DFT results

* Ni3Pb2S2 [R-3m], -2% biaxial strain in the (0001) plane: DFT-r2SCAN ΔE vs. the undeformed cell 5.146 meV atom⁻¹, avg. in-plane stress (+ = tension) -2.146 GPa
* MgGeN2 [P3m1, #156], +3% [0001] uniaxial strain, lateral dimensions fixed: TPSS calculated band-gap energy 0.16 eV [experimental value: MgGeN2 (Pna21): band gap = 4.28 eV (film, optical transmittance)]